MACE-MPA-0 (machine-learned potential) gives 14H-silicon carbide (space group P3m1, trigonal) (+1.6% biaxial strain in the (0001) plane) an elastic strain energy of 9.468 meV per atom and a mean biaxial stress (tension positive) of 8.759 GPa.

DFT (PBE) gives AgSbO3 (space group Fd-3m) an E_f of -0.94 eV atom⁻¹.

Stillinger-Weber (force field) predicts that monoclinic CdZn₃STe₃ (space group Pm, monoclinic) (+1% biaxial strain in the (001) plane) has an average volume per atom of 27.6 Å^3/atom.

AM05 predicts that rutile TiO2 (space group P42/mnm) has an average volume per atom of 10.4 Å^3/atom. Experimentally, it has a volume of 10.41 Å³/atom (diffraction).

DFT (PBE) predicts that tungsten has a single-crystal elastic constant C44 of 143.5 GPa. Experimentally, it has a C44 of 160.7 GPa (single crystal, 298 K).

DFT-LDA gives cubic hafnium dioxide (at 3 GPa) a direction-averaged hole mass mh (harmonic mean) of 0.711 mₑ.

DFT (PBEsol) predicts that HfMoCN (space group P3m1) (-1.5% biaxial strain in the (0001) plane) has a strain perpendicular to the (0001) plane of 0.788 %.

r²SCAN+D4 gives trigonal ordered GaTe₀.₂₅Se₀.₇₅ (space group P3̄m1, trigonal) (P-3m1 order with 17% unlike pairs) (remark: doubtful: it includes the strain energy of another functional's geometry) an E_f of -0.59 eV atom⁻¹.